{"compound": "tetragonal ordered Mg0.5Cd0.5Se", "space_group": "I-42d", "method": "HSE06", "computed smallest valence-to-conduction band separation at the same k-point [eV]": 2.57, "computed band gap with SOC [eV]": 2.44}
{"compound": "HgCd2Se3", "space_group": "Cc", "method": "HSE06", "computed smallest valence-to-conduction band separation at the same k-point [eV]": 0.93}
{"compound": "cubic Cs2LiTbCl6", "space_group": "Fm-3m", "method": "HSE06", "remark": "4f levels left out", "computed smallest valence-to-conduction band separation at the same k-point [eV]": 6.37}
{"compound": "2H-MoTe2", "space_group": "P63/mmc", "method": "HSE06", "computed smallest valence-to-conduction band separation at the same k-point [eV]": 1.41, "measured": "smallest direct gap 1.06 eV (spectroscopic ellipsometry)"}
{"compound": "monoclinic LiVO3", "space_group": "C2/c", "method": "HSE06", "computed smallest valence-to-conduction band separation at the same k-point [eV]": 4.78, "measured": "band gap 3.1 eV (powder, 295 K, diffuse reflectance)"}
{"compound": "tetragonal AgCd2AlTe4", "space_group": "I-42m", "method": "HSE06", "computed smallest valence-to-conduction band separation at the same k-point [eV]": 1.77, "computed band gap with SOC [eV]": 1.53}
{"compound": "edgarbaileyite (Hg6Si2O7)", "method": "HSE06", "computed smallest valence-to-conduction band separation at the same k-point [eV]": 2.61}
{"compound": "rhombohedral Ca4RuO6", "space_group": "R-3c", "method": "HSE06", "computed smallest valence-to-conduction band separation at the same k-point [eV]": 1.94}